Relaxed structures from a DFT study of Ce on Sr's site in SrTiO3 (Pm-3m)

They can include metastable forms and reference structures, such as a clean host or a free molecule. Learned potentials proposed many of the starting structures, and made any amorphous part.

A periodic cell (CeO36Sr11Ti12, charge +2), relaxed in r2SCAN with forces of up to 0.23 eV/Å left:
60
Lattice="3.9067 7.8133 3.9067 3.9067 3.9067 -7.8133 -3.9067 7.8133 -3.9067" pbc="T T T"
Ti 1.925 9.773 -9.751
O 0.015 9.676 -9.671
O 1.861 11.725 -9.606
O 1.884 6.056 -7.807
O 2.027 9.629 -7.81
Sr -0.012 11.71 -7.844
O 1.899 13.81 -7.816
O 3.922 5.95 -5.955
O 2.001 11.719 -5.99
Ti 1.972 5.887 -5.905
Ti -1.931 9.777 -5.905
O -0.003 9.826 -5.899
Ti 1.952 9.77 -5.869
Ti 1.907 13.653 -5.914
O 3.919 13.698 -5.92
Ti 5.813 13.7 -5.9
O 3.926 9.74 -5.787
O -0.004 13.603 -5.81
O 1.919 7.82 -5.707
O 1.902 15.63 -5.737
O 5.897 11.729 -5.565
O 1.866 2.125 -3.903
O 2.027 5.678 -3.919
O -2.159 6.157 -3.905
Sr 0.001 7.808 -3.939
Sr 3.903 7.807 -3.931
O -1.953 9.524 -3.898
O 6.002 9.627 -3.908
O 1.908 9.922 -3.9
Sr 0.004 11.714 -3.948
Sr 3.904 11.72 -3.939
O 1.99 13.543 -3.898
Sr 3.884 15.628 -3.924
O 6.105 11.727 -2.264
O -0.008 5.947 -2.06
O 2.044 7.817 -2.107
O -1.852 11.73 -2.115
O 2.013 15.634 -2.086
Ti 1.927 5.854 -2.009
Ti -1.962 9.736 -1.983
Ti 5.849 9.739 -2
Ti 1.938 9.753 -1.99
O 3.936 9.89 -2.036
Ti 1.978 13.651 -2.013
O 0.001 13.852 -1.964
O 0.007 9.687 -1.91
O 3.913 13.571 -1.863
O 0.004 1.772 -1.771
O 1.867 3.896 -1.776
O 1.861 11.742 -1.772
Sr 3.905 7.795 -0.057
Sr -0.013 3.9 -0.029
O 1.896 6.039 0.012
Sr -0.03 7.81 -0.039
O 2.046 9.596 0.02
Sr -0.022 11.695 -0.022
Sr 3.904 11.715 -0.028
O 2.058 11.724 1.772
Ti 1.927 5.811 1.891
Ce 3.857 7.76 3.722

A periodic cell (CeO36Sr11Ti12, atomic moments summing to 1.8 μB), relaxed in r2SCAN with forces of up to 0.21 eV/Å left:
60
Lattice="3.9067 7.8133 3.9067 3.9067 3.9067 -7.8133 -3.9067 7.8133 -3.9067" pbc="T T T"
O 0.001 9.799 -9.787
O 1.907 11.724 -9.801
O 1.969 5.855 -7.814
O 1.959 9.774 -7.821
Sr 0.001 11.725 -7.811
O 1.934 13.668 -7.823
O 3.911 5.835 -5.916
Ti 1.953 5.875 -5.856
O 1.977 7.816 -5.862
O -0.003 9.745 -5.869
Ti -1.943 9.776 -5.865
Ti 1.956 9.778 -5.859
O 1.939 11.723 -5.868
O 3.911 13.65 -5.87
Ti 1.947 13.672 -5.865
O 1.966 15.63 -5.872
O 0.001 5.86 -5.846
O 3.914 9.795 -5.844
O 5.918 11.721 -5.796
O 0.001 13.677 -5.849
O 1.938 1.974 -3.912
O 1.981 5.825 -3.918
Sr 0.009 7.817 -3.908
Sr 3.9 7.814 -3.906
O -1.969 9.726 -3.909
O 1.942 9.783 -3.91
O 5.917 9.78 -3.916
Sr 0.008 11.719 -3.917
Sr 3.897 11.721 -3.915
O 1.959 13.681 -3.908
Sr 3.908 15.628 -3.918
Ti -1.95 5.859 -1.954
O -0.003 5.881 -1.987
Ti 1.957 5.866 -1.959
O 1.97 7.815 -1.986
Ti -1.947 9.77 -1.951
Ti 1.952 9.761 -1.964
O 3.916 9.791 -1.985
Ti 5.851 9.761 -1.957
O 5.91 11.723 -2.021
Ti 1.953 13.664 -1.969
O 0.005 1.925 -1.898
O 1.945 3.908 -1.924
O -0.001 9.748 -1.947
O 1.936 11.722 -1.928
O -0.002 13.697 -1.947
O 1.912 15.628 -1.936
Sr 0.001 3.915 -0.004
O 1.946 5.898 -0.003
Sr 0 7.812 -0.008
Sr 3.906 7.811 -0.011
O 1.984 9.732 0.003
Sr -0.001 11.713 -0.003
Sr 3.906 11.718 -0.001
O 1.894 13.724 -0.009
O 1.954 3.909 1.934
Ti 1.948 5.854 1.94
Ti 1.947 9.769 1.944
O 1.958 11.723 1.93
Ce 3.906 7.815 3.9

A periodic cell (CeO36Sr11Ti12, charge +1, atomic moments summing to 0.9 μB), relaxed in r2SCAN with forces of up to 0.20 eV/Å left:
60
Lattice="3.9067 7.8133 3.9067 3.9067 3.9067 -7.8133 -3.9067 7.8133 -3.9067" pbc="T T T"
Ti 1.936 9.763 -9.782
O 1.848 11.723 -9.633
O 1.901 6.025 -7.814
O 2.015 9.634 -7.814
Sr -0.009 11.708 -7.835
O 1.899 13.806 -7.819
O 3.916 5.938 -5.955
O 2.029 11.722 -5.995
Ti 1.945 5.872 -5.895
Ti -1.954 9.762 -5.897
O 0.003 9.847 -5.908
Ti 1.946 9.768 -5.881
Ti 1.927 13.662 -5.895
O 3.914 13.735 -5.92
O 3.919 9.708 -5.799
O 0.002 13.592 -5.811
O 3.916 17.496 -5.806
O 1.897 7.818 -5.717
O 1.887 15.629 -5.732
O 5.831 11.726 -5.642
O 1.887 2.117 -3.909
O 2.023 5.699 -3.916
O -2.065 6.077 -3.909
Sr 0.001 7.809 -3.935
Sr 3.9 7.811 -3.934
O -1.923 9.568 -3.906
O 5.96 9.627 -3.909
O 1.904 9.913 -3.904
Sr 0.001 11.717 -3.939
Sr 3.891 11.717 -3.935
O 2 13.537 -3.905
Sr 3.894 15.625 -3.936
O 6.023 11.725 -2.177
O 2.054 7.818 -2.103
O -1.857 11.723 -2.106
O 2.048 15.631 -2.101
Ti 1.937 5.855 -1.992
O 0 5.955 -2.033
Ti 5.846 9.748 -1.991
Ti -1.963 9.756 -1.982
Ti 1.939 9.758 -1.986
O 3.924 9.875 -2.026
Ti 1.946 13.663 -1.994
O 0.004 13.81 -1.988
O 0.004 9.674 -1.907
O 3.915 13.574 -1.886
O 1.874 3.905 -1.793
O 1.867 11.731 -1.793
Sr -0.011 3.907 -0.024
O 1.902 6.025 0.005
Sr -0.021 7.808 -0.032
Sr 3.906 7.8 -0.035
O 2.026 9.607 0.007
Sr -0.011 11.702 -0.021
Sr 3.898 11.714 -0.026
O 2.053 11.725 1.79
Ti 1.94 5.849 1.915
Ti 1.93 9.766 1.921
O 3.913 9.633 2.064
Ce 3.896 7.807 3.857

A periodic cell (CeO36Sr11Ti12, charge +1, atomic moments summing to 1 μB), relaxed in r2SCAN with forces of up to 0.18 eV/Å left:
60
Lattice="3.9067 7.8133 3.9067 3.9067 3.9067 -7.8133 -3.9067 7.8133 -3.9067" pbc="T T T"
O 0.003 9.789 -9.777
O 1.913 11.721 -9.795
O 1.96 5.863 -7.819
O 1.965 9.77 -7.82
Sr -0.001 11.721 -7.815
O 1.932 13.67 -7.823
O 3.911 5.833 -5.922
Ti 1.953 5.871 -5.862
O 1.978 7.815 -5.856
O -0.004 9.748 -5.87
Ti -1.949 9.774 -5.864
Ti 1.955 9.777 -5.86
O 1.938 11.722 -5.868
Ti 1.948 13.671 -5.865
O 3.911 13.652 -5.876
O 1.966 15.629 -5.869
O 0.001 5.859 -5.842
O 3.913 9.795 -5.841
O 5.914 11.724 -5.794
O 0.001 13.675 -5.848
O 1.985 5.824 -3.919
Sr 0.005 7.816 -3.912
Sr 3.903 7.815 -3.907
O -1.962 9.723 -3.909
O 1.938 9.787 -3.91
O 5.919 9.775 -3.914
Sr 0.006 11.721 -3.916
Sr 3.903 11.722 -3.912
O 1.962 13.676 -3.906
Sr 3.906 15.627 -3.912
Ti -1.951 5.859 -1.953
O -0.002 5.881 -1.989
Ti 1.957 5.866 -1.959
O 1.971 7.816 -1.99
Ti -1.95 9.768 -1.954
Ti 1.953 9.762 -1.964
O 3.916 9.789 -1.989
Ti 5.856 9.763 -1.958
O 5.908 11.722 -2.026
O -0.001 13.698 -1.951
Ti 1.952 13.667 -1.963
O 0.001 1.93 -1.901
O 1.945 3.908 -1.919
O -0.001 9.747 -1.944
O 1.937 11.723 -1.925
O 1.916 15.629 -1.939
Sr 0 3.912 -0.005
O 1.94 5.903 -0.002
Sr -0.001 7.814 -0.007
Sr 3.909 7.812 -0.009
O 1.984 9.729 -0.001
O 5.841 9.789 -0.005
Sr -0.001 11.716 -0.004
Sr 3.909 11.719 -0.004
O 1.895 13.726 -0.005
O 1.954 3.909 1.931
Ti 1.95 5.857 1.944
Ti 1.948 9.769 1.943
O 1.958 11.723 1.927
Ce 3.906 7.814 3.901

A periodic cell (CeO78Sr25Ti26, charge +2), relaxed in r2SCAN with forces of up to 0.15 eV/Å left:
130
Lattice="11.72 3.9067 0 0 11.72 -3.9067 3.9067 0 11.72" pbc="T T T"
O 2.04 7.827 -2.111
O 0.011 5.94 -1.977
O 3.906 9.849 -2.037
Ti 5.868 9.758 -1.963
O 5.975 11.718 -2.037
O 7.849 13.798 -2.003
O 7.831 9.671 -1.888
Ti 1.949 9.765 -1.917
Ti 9.768 9.762 -1.949
Ti 9.773 13.648 -1.944
O 11.734 13.589 -1.857
O 5.805 7.805 -1.841
O 1.856 11.716 -1.77
O 9.698 11.721 -1.818
O 1.928 1.676 0.026
O 5.827 2.059 0.02
Sr 3.93 3.919 0.015
Sr 7.804 3.909 0.009
O 5.913 5.755 0.019
O 1.924 6.013 0.015
O 9.741 6.013 0.02
Sr 3.923 7.801 0.012
Sr 7.804 7.815 0.009
Sr 11.717 7.821 0.017
O 2.024 9.629 0.022
O 9.814 9.649 0.016
O 5.807 9.858 0.013
Sr 3.92 11.713 0.004
Sr 7.809 11.709 0.014
Sr 11.723 11.711 0.024
O 9.722 13.841 0.005
O 10.031 3.901 1.658
O 2.023 3.896 1.811
O 2.02 11.719 1.836
O 9.822 11.725 1.847
Ti 5.867 1.95 1.95
O 3.919 5.923 1.935
Ti 9.772 5.877 1.948
O 11.736 5.91 1.876
O 5.951 7.804 1.873
Ti 5.863 9.756 1.946
O 7.815 9.819 1.925
O 11.729 13.728 1.932
Ti 1.954 1.937 1.964
O 3.914 1.866 1.994
O 7.844 5.727 2.013
Ti 5.867 5.849 1.966
Ti 1.959 5.852 1.961
O 3.918 9.697 2.019
O 11.724 9.71 2.019
Ti 1.961 9.755 1.966
Ti 9.766 9.769 1.958
O 7.816 13.624 2.035
Ti 9.767 13.68 1.964
O 5.785 3.903 2.082
O 1.903 7.817 2.115
O 9.719 7.804 2.097
O 5.818 11.717 2.075
O 5.923 1.85 3.922
O 1.906 2.087 3.923
Sr 3.913 3.895 3.914
Sr 7.786 3.907 3.944
Sr 11.725 3.898 3.926
O 2.004 5.724 3.921
O 9.835 5.696 3.905
O 5.838 5.979 3.933
Sr 3.922 7.788 3.9
Sr 7.82 7.807 3.913
Sr 11.728 7.815 3.92
O 5.897 9.646 3.941
O 9.706 9.879 3.927
Sr 3.928 11.709 3.891
Sr 7.827 11.72 3.899
Sr 11.716 11.709 3.911
O 9.818 13.567 3.931
O 13.651 13.845 3.945
O 9.831 7.811 5.748
O 5.938 11.721 5.743
O 3.914 2.006 5.812
O 5.919 3.911 5.778
O 7.822 5.932 5.834
Ti 5.889 9.764 5.846
O 11.732 9.83 5.82
O 13.769 11.736 5.75
Ti 5.86 1.944 5.854
O 3.915 5.804 5.917
O 11.737 5.806 5.938
Ti 13.685 5.84 5.855
Ti 5.869 5.855 5.877
Ti 9.777 5.852 5.862
Ti 13.691 9.739 5.865
Ti 9.79 9.765 5.865
O 3.914 9.961 5.899
O 11.746 13.641 5.946
Ti 13.666 13.641 5.854
Ti 9.776 13.672 5.869
O 9.722 3.909 6.004
O 5.785 7.841 6.05
O 13.633 7.812 6.012
O 7.806 9.713 5.989
O 9.731 11.724 5.979
Ce 3.879 11.7 7.71
Sr 3.922 3.917 7.794
Sr 7.817 3.906 7.821
Sr 11.702 3.907 7.808
O 5.911 5.72 7.837
O 9.738 5.964 7.83
Sr 3.911 7.791 7.832
Sr 7.852 7.785 7.821
Sr 11.723 7.804 7.815
O 9.851 9.659 7.827
O 13.637 9.88 7.83
O 5.646 10.081 7.844
Sr 7.831 11.716 7.816
Sr 11.73 11.707 7.819
O 13.821 13.551 7.833
O 5.778 2.063 7.85
O 13.766 5.696 7.855
O 9.823 3.902 9.678
O 11.746 5.891 9.739
O 13.8 7.793 9.656
Ti 5.886 1.952 9.76
O 7.812 2.015 9.769
O 7.819 5.78 9.827
Ti 5.854 5.866 9.779
Ti 9.754 5.851 9.774
Ti 13.655 5.876 9.763
O 5.772 3.882 9.941
O 3.918 1.735 9.976
O 13.707 3.907 10.082

A periodic cell (CeO78Sr25Ti26, charge +1, atomic moments summing to 1 μB), relaxed in r2SCAN:
130
Lattice="11.72 3.9067 0 0 11.72 -3.9067 3.9067 0 11.72" pbc="T T T"
O 2.023 7.83 -2.085
O 5.945 11.73 -2.052
O 0.005 5.938 -1.972
O 3.905 9.855 -1.989
O 7.828 13.776 -1.979
O 7.823 9.699 -1.893
Ti 1.959 9.772 -1.927
Ti 5.869 9.773 -1.948
Ti 9.768 9.772 -1.942
O 11.723 13.63 -1.923
Ti 9.77 13.671 -1.935
O 5.798 7.823 -1.814
O 1.851 11.726 -1.813
O 9.703 11.732 -1.817
Ce 0.011 0.01 0.012
O 1.953 1.757 0.019
O 5.83 2.082 0.021
Sr 3.918 3.923 0.014
Sr 7.809 3.918 0.013
O 5.904 5.75 0.019
O 1.921 6.008 0.018
O 9.745 5.984 0.018
Sr 3.911 7.82 0.017
Sr 7.813 7.82 0.012
Sr 11.718 7.828 0.018
O 1.987 9.645 0.017
O 9.807 9.655 0.019
O 5.824 9.897 0.017
Sr 3.912 11.726 0.017
Sr 7.812 11.724 0.017
Sr 11.72 11.727 0.017
O 9.742 13.822 0.012
O 2.015 3.906 1.823
O 9.911 3.913 1.763
O 2.022 11.728 1.841
O 9.831 11.733 1.848
O 3.911 5.935 1.935
O 11.725 5.901 1.885
O 5.939 7.817 1.852
O 7.816 9.836 1.936
O 11.726 13.744 1.946
O 3.905 1.882 2.003
Ti 1.96 1.963 1.974
Ti 5.868 1.96 1.961
O 7.827 5.775 2.008
Ti 1.951 5.873 1.966
Ti 5.859 5.864 1.968
Ti 9.766 5.877 1.968
O 3.911 9.705 2.004
O 11.723 9.715 2.014
Ti 1.955 9.775 1.976
Ti 5.862 9.768 1.958
Ti 9.766 9.781 1.965
O 7.817 13.622 2.015
Ti 9.766 13.686 1.973
O 5.791 3.914 2.096
O 1.894 7.824 2.11
O 9.715 7.818 2.091
O 5.808 11.728 2.097
O 5.904 1.84 3.925
O 1.904 2.092 3.921
Sr 3.909 3.914 3.921
Sr 7.802 3.915 3.933
Sr 11.725 3.911 3.934
O 1.998 5.732 3.924
O 9.823 5.729 3.916
O 5.83 5.998 3.928
Sr 3.911 7.814 3.916
Sr 7.817 7.821 3.922
Sr 11.723 7.826 3.923
O 5.888 9.647 3.93
O 9.725 9.896 3.927
Sr 3.918 11.725 3.915
Sr 7.818 11.727 3.917
Sr 11.72 11.727 3.925
O 9.804 13.562 3.93
O 13.655 13.829 3.934
O 3.91 2.025 5.829
O 5.924 3.917 5.757
O 7.82 5.935 5.838
O 9.833 7.821 5.753
O 11.727 9.838 5.833
O 5.913 11.727 5.752
O 13.751 11.734 5.753
Ti 5.859 1.957 5.865
O 3.913 5.807 5.915
O 11.728 5.808 5.926
Ti 5.864 5.866 5.876
Ti 9.77 5.866 5.877
Ti 13.678 5.862 5.875
O 7.813 9.717 5.941
Ti 5.872 9.773 5.864
Ti 9.778 9.773 5.872
Ti 13.681 9.765 5.871
O 3.911 9.891 5.885
O 11.731 13.635 5.919
Ti 9.771 13.683 5.873
Ti 13.675 13.673 5.873
O 9.71 3.917 6.005
O 5.798 7.831 6.023
O 13.619 7.819 6.01
O 9.719 11.73 5.997
O 5.806 2.085 7.84
Sr 3.914 3.922 7.814
Sr 7.813 3.915 7.827
Sr 11.716 3.919 7.826
O 5.904 5.737 7.834
O 13.736 5.729 7.842
O 9.733 5.992 7.833
Sr 3.908 7.812 7.829
Sr 7.829 7.811 7.826
Sr 11.726 7.817 7.828
O 9.82 9.654 7.832
O 13.638 9.899 7.833
O 5.761 9.981 7.833
Sr 7.826 11.726 7.826
Sr 11.727 11.726 7.821
O 13.747 13.569 7.829
O 9.828 3.915 9.666
O 11.73 5.923 9.746
O 13.766 7.815 9.663
Ti 5.871 1.961 9.772
O 7.813 2.023 9.761
O 7.816 5.801 9.826
Ti 5.857 5.87 9.781
Ti 9.759 5.866 9.782
Ti 13.669 5.872 9.781
O 3.913 1.832 9.891
O 5.79 3.904 9.928
O 13.661 3.916 9.98

A periodic cell (CeO36Sr11Ti12, charge +2), relaxed in r2SCAN:
60
Lattice="3.9067 7.8133 3.9067 3.9067 3.9067 -7.8133 -3.9067 7.8133 -3.9067" pbc="T T T"
Ti 1.925 9.786 -9.787
Ti 1.916 13.658 -9.765
O 1.929 7.804 -9.727
O 2.078 5.76 -7.811
Sr 3.871 7.812 -7.832
O -1.942 9.775 -7.819
O 1.931 9.802 -7.817
Sr -0.035 11.718 -7.812
Sr 3.865 11.72 -7.836
O 1.948 13.639 -7.814
Sr 3.872 15.626 -7.829
O 3.916 17.658 -5.95
O 3.916 5.792 -5.909
O 2.012 7.804 -5.898
O -0.002 9.72 -5.851
Ti 5.799 9.73 -5.89
Ti 1.902 9.78 -5.881
Ti 1.902 13.656 -5.864
Ti 5.806 13.706 -5.902
O 2.004 15.638 -5.899
Ti 1.905 5.898 -5.84
O -2.004 7.815 -5.789
O 5.841 7.825 -5.824
Ti -1.992 9.771 -5.831
O 3.919 9.836 -5.845
O 1.911 11.721 -5.83
O 3.918 13.611 -5.818
O -1.918 5.842 -3.903
O 1.954 5.825 -3.924
Sr -0.054 7.823 -3.906
Sr 3.863 7.808 -3.899
O -1.971 9.773 -3.898
O 1.947 9.751 -3.91
O 5.939 9.862 -3.904
Sr -0.025 11.712 -3.919
Sr 3.827 11.72 -3.907
Ce 7.528 11.711 -3.902
O 1.91 13.712 -3.896
Sr 3.864 15.633 -3.909
O 5.968 11.72 -2.064
Ti 1.921 5.864 -1.958
O 3.905 5.892 -1.964
O -1.96 7.813 -2.012
O 1.957 7.812 -1.971
Ti 1.903 9.759 -1.99
O 3.923 9.789 -1.971
O 1.944 11.718 -1.951
Ti 1.905 13.674 -1.953
O 3.925 13.674 -1.999
O 0.008 1.941 -1.912
O 1.974 3.911 -1.927
O 0.005 5.856 -1.936
Ti 5.806 9.729 -1.922
O -0.005 9.766 -1.947
O 0.002 13.71 -1.853
O 1.98 5.9 0.022
Sr 3.869 7.807 0.005
O 1.965 9.731 0.016
Sr 3.864 11.724 0.001
O 2.11 7.817 2.085

A periodic cell (CeO78Sr25Ti26, charge +1, atomic moments summing to 1 μB), relaxed in r2SCAN with forces of up to 0.11 eV/Å left:
130
Lattice="11.72 3.9067 0 0 11.72 -3.9067 3.9067 0 11.72" pbc="T T T"
Ce 0 11.718 -3.906
O 1.947 7.82 -1.973
O 5.86 7.813 -1.951
O 3.902 9.779 -1.974
Ti 5.868 9.766 -1.958
O 7.817 9.762 -1.952
Ti 9.769 9.763 -1.954
O 1.91 11.72 -1.986
O 5.875 11.72 -1.956
O 9.773 11.724 -1.959
O 7.821 13.689 -1.972
O 11.721 13.708 -1.98
Ti 1.959 9.761 -1.948
Ti 9.762 13.666 -1.947
O 1.925 1.905 0
O 5.852 1.955 0
Sr 3.91 3.914 0.003
Sr 7.803 3.908 0
O 9.796 5.835 0
O 1.95 5.878 0
O 5.861 5.859 0.002
Sr 3.91 7.813 0.003
Sr 7.807 7.818 0
Sr 11.719 7.823 0.001
O 1.949 9.769 -0.005
O 5.853 9.765 -0.003
O 9.767 9.765 -0.001
Sr 3.915 11.716 0.003
Sr 7.813 11.716 0.002
Sr 11.717 11.716 0.007
O 9.769 13.693 -0.005
O 1.943 3.902 1.936
O 9.817 3.905 1.891
O 11.721 5.817 1.897
Ti 5.86 9.765 1.948
O 1.953 11.72 1.945
O 9.764 11.722 1.946
O 3.902 1.937 1.952
Ti 1.959 1.958 1.958
Ti 5.862 1.952 1.951
O 5.85 3.905 1.959
O 7.819 5.843 1.951
Ti 1.949 5.867 1.953
O 3.904 5.859 1.953
Ti 5.854 5.86 1.954
Ti 9.761 5.867 1.959
O 1.952 7.817 1.964
O 5.866 7.811 1.956
O 9.777 7.808 1.952
Ti 1.952 9.769 1.956
O 3.906 9.762 1.954
O 7.812 9.761 1.951
Ti 9.765 9.772 1.953
O 11.718 9.771 1.959
O 5.862 11.717 1.952
Ti 9.767 13.678 1.961
O 11.72 13.672 1.957
O 1.932 1.949 3.899
O 5.871 1.949 3.902
Sr 3.909 3.909 3.906
Sr 7.806 3.907 3.915
Sr 11.719 3.906 3.915
O 9.789 5.838 3.901
O 1.956 5.852 3.906
O 5.861 5.868 3.908
Sr 3.907 7.806 3.901
Sr 7.813 7.813 3.907
Sr 11.719 7.82 3.913
O 5.857 9.773 3.912
O 9.755 9.769 3.906
Sr 3.908 11.719 3.897
Sr 7.82 11.719 3.9
Sr 11.717 11.717 3.906
O 9.773 13.671 3.911
O 13.677 13.694 3.914
O 3.906 1.952 5.84
O 7.815 5.864 5.85
O 9.761 7.813 5.847
Ti 5.86 1.948 5.853
O 7.813 1.952 5.868
O 5.863 3.904 5.857
O 9.766 3.908 5.871
O 3.909 5.856 5.861
Ti 5.861 5.854 5.86
Ti 9.767 5.86 5.865
O 11.722 5.863 5.876
Ti 13.675 5.856 5.857
O 5.852 7.818 5.88
O 13.676 7.808 5.865
O 3.906 9.805 5.888
Ti 5.865 9.76 5.854
O 7.808 9.781 5.88
Ti 9.772 9.767 5.859
O 11.723 9.765 5.853
Ti 13.678 9.758 5.86
O 5.815 11.72 5.896
O 9.778 11.721 5.861
O 13.682 11.724 5.862
Ti 9.764 13.674 5.863
O 11.727 13.691 5.878
Ti 13.668 13.666 5.855
O 5.84 1.946 7.818
Sr 3.909 3.91 7.805
Sr 7.813 3.908 7.811
Sr 11.712 3.908 7.808
O 5.867 5.846 7.815
O 13.696 5.84 7.82
O 9.761 5.866 7.816
Sr 3.907 7.804 7.812
Sr 7.822 7.806 7.812
Sr 11.718 7.812 7.81
O 5.801 9.819 7.814
O 9.778 9.761 7.811
O 13.671 9.763 7.813
Sr 7.822 11.718 7.813
Sr 11.716 11.712 7.811
O 13.727 13.701 7.813
O 3.907 1.913 9.824
O 7.807 1.938 9.769
Ti 5.865 1.959 9.761
O 5.852 3.901 9.786
O 9.753 3.906 9.764
O 13.724 3.907 9.827
O 11.724 5.845 9.77
O 3.907 5.861 9.764
Ti 5.857 5.862 9.768
O 7.809 5.862 9.772
Ti 9.759 5.859 9.771
Ti 13.667 5.865 9.761
O 13.683 7.806 9.768

A periodic cell (CeO36Sr11Ti12, charge +2), relaxed in HSE06 with forces of up to 0.20 eV/Å left:
60
Lattice="3.9067 7.8133 3.9067 3.9067 3.9067 -7.8133 -3.9067 7.8133 -3.9067" pbc="T T T"
Ti 1.886 9.783 -9.784
O 0.035 9.677 -9.642
O 1.882 11.735 -9.584
Sr -0.029 11.712 -7.859
O 1.933 6.045 -7.782
O 2.029 9.649 -7.79
O 1.946 13.795 -7.786
O 2.232 3.923 -6.148
O 2.018 11.718 -5.95
Ti 1.981 5.879 -5.946
O 3.935 5.999 -5.869
O -1.87 7.829 -5.94
Ti -1.944 9.755 -5.925
O -0.002 9.836 -5.887
Ti 1.932 9.757 -5.905
Ti 1.888 13.649 -5.945
O 3.946 13.71 -5.876
O 3.933 9.718 -5.783
O 0.014 13.608 -5.828
O 1.911 15.648 -5.757
O 1.897 7.821 -5.715
O 5.895 11.73 -5.548
Sr -0.023 7.797 -3.958
Sr -0.009 11.702 -3.977
Sr 3.88 11.713 -3.959
O 1.872 2.109 -3.882
O 2.003 5.693 -3.899
O -2.17 6.151 -3.879
Sr 3.877 7.794 -3.94
O -1.939 9.588 -3.864
O 6.055 9.684 -3.894
O 1.92 9.9 -3.886
O 1.972 13.578 -3.868
Sr 3.879 15.618 -3.94
O 2.052 7.824 -2.078
O -1.82 11.75 -2.066
Ti 1.891 5.836 -2.046
O 0.004 5.953 -2.033
Ti -1.993 9.71 -2.024
Ti 1.902 9.732 -2.025
Ti 5.832 9.741 -2.019
O 3.962 9.898 -2.03
Ti 1.999 13.634 -2.027
O 0.027 9.693 -1.907
O 3.917 13.564 -1.879
O 0.001 13.915 -1.921
O 1.858 3.896 -1.796
O 1.855 11.757 -1.789
Sr -0.022 3.889 -0.056
Sr 3.895 7.791 -0.095
O 1.919 6.016 0.026
Sr -0.033 7.807 -0.048
O 2.05 9.618 0.037
Sr -0.025 11.68 -0.036
Sr 3.885 11.71 -0.049
O 2.079 11.722 1.805
Ti 1.896 5.787 1.854
Ti 1.897 9.806 1.88
O 3.919 9.534 2.155
Ce 3.792 7.696 3.616

A periodic cell (CeO36Sr11Ti12, charge +1, net moment 1 μB), relaxed in HSE06 with forces of up to 0.12 eV/Å left:
60
Lattice="3.9067 7.8133 3.9067 3.9067 3.9067 -7.8133 -3.9067 7.8133 -3.9067" pbc="T T T"
O 1.869 11.725 -9.681
O 1.933 5.963 -7.81
O 1.993 9.678 -7.811
Sr -0.012 11.713 -7.843
O 1.918 13.765 -7.814
O 2.013 11.723 -5.953
Ti 1.939 5.871 -5.899
O 3.92 5.908 -5.933
Ti -1.958 9.763 -5.905
O 0.007 9.824 -5.887
Ti 1.94 9.767 -5.891
Ti 1.922 13.659 -5.902
O 3.921 13.721 -5.896
O 1.913 7.816 -5.766
O 3.922 9.726 -5.819
O 0.01 13.616 -5.828
O 1.911 15.633 -5.772
O 3.921 17.529 -5.834
O 5.85 11.726 -5.696
O 1.911 2.071 -3.903
O 2.007 5.747 -3.908
O -2.037 6.028 -3.903
Sr -0.006 7.808 -3.935
Sr 3.893 7.809 -3.934
O -1.942 9.617 -3.901
O 5.942 9.685 -3.904
O 1.926 9.868 -3.903
Sr -0.004 11.716 -3.937
Sr 3.892 11.716 -3.936
O 1.986 13.584 -3.9
Sr 3.892 15.622 -3.936
O 2.029 7.82 -2.054
O -1.878 11.725 -2.058
O 5.997 11.725 -2.122
Ti -1.972 5.852 -1.975
O 0.008 5.933 -2.006
Ti 1.933 5.852 -2
Ti 5.837 9.744 -1.995
Ti -1.964 9.758 -1.985
Ti 1.933 9.753 -1.998
O 3.926 9.85 -2.003
Ti 1.942 13.655 -2.002
O 0.008 13.788 -1.955
O 2.02 15.632 -2.047
O 0.008 9.7 -1.925
O 3.919 13.599 -1.906
O 1.894 3.908 -1.837
O 1.889 11.731 -1.838
Sr -0.011 3.905 -0.031
O 1.93 5.979 0.01
Sr -0.018 7.807 -0.032
Sr 3.901 7.806 -0.034
O 2.01 9.656 0.009
Sr -0.01 11.71 -0.028
Sr 3.894 11.713 -0.025
O 2.034 11.726 1.842
Ti 1.93 5.845 1.903
Ti 1.923 9.764 1.908
O 3.918 9.654 2.045
Ce 3.896 7.806 3.864

A periodic cell (CeO36Sr11Ti12), relaxed in HSE06:
60
Lattice="3.9067 7.8133 3.9067 3.9067 3.9067 -7.8133 -3.9067 7.8133 -3.9067" pbc="T T T"
O 0.005 9.797 -9.785
O 1.91 11.721 -9.797
O 1.969 5.853 -7.821
O 1.965 9.765 -7.824
Sr 0.002 11.722 -7.815
O 1.933 13.675 -7.828
O 3.912 5.826 -5.928
Ti 1.952 5.871 -5.859
O 1.973 7.811 -5.858
O -0.007 9.75 -5.871
Ti -1.947 9.775 -5.866
Ti 1.955 9.775 -5.858
O 1.942 11.721 -5.872
Ti 1.948 13.671 -5.864
O 3.916 13.657 -5.877
O 1.966 15.632 -5.866
O 0.001 5.861 -5.843
O 3.917 9.789 -5.843
O 5.915 11.724 -5.795
O 0.002 13.676 -5.848
O 1.984 5.829 -3.92
Sr 0.007 7.817 -3.907
Sr 3.901 7.814 -3.908
O -1.971 9.717 -3.908
O 1.939 9.785 -3.91
O 5.925 9.784 -3.916
Sr 0.006 11.721 -3.915
Sr 3.9 11.722 -3.917
O 1.962 13.673 -3.904
Sr 3.906 15.627 -3.914
Ti -1.948 5.858 -1.95
O -0.006 5.877 -1.986
Ti 1.958 5.866 -1.96
O 1.967 7.816 -1.984
Ti -1.947 9.769 -1.952
Ti 1.953 9.763 -1.966
O 3.919 9.787 -1.987
Ti 5.855 9.76 -1.956
O 5.915 11.721 -2.031
Ti 1.954 13.667 -1.965
O -0.001 1.923 -1.895
O 1.944 3.905 -1.925
O -0.004 9.754 -1.943
O 1.94 11.726 -1.928
O -0.003 13.705 -1.942
O 1.908 15.629 -1.932
Sr 0 3.909 -0.005
O 1.94 5.896 0.003
Sr -0.001 7.814 -0.007
Sr 3.905 7.813 -0.009
O 1.983 9.736 0.004
O 5.842 9.788 -0.005
Sr 0 11.72 -0.003
Sr 3.908 11.721 -0.004
O 1.888 13.732 -0.002
O 1.954 3.909 1.932
Ti 1.948 5.856 1.942
Ti 1.946 9.771 1.94
O 1.957 11.723 1.928
Ce 3.907 7.814 3.901
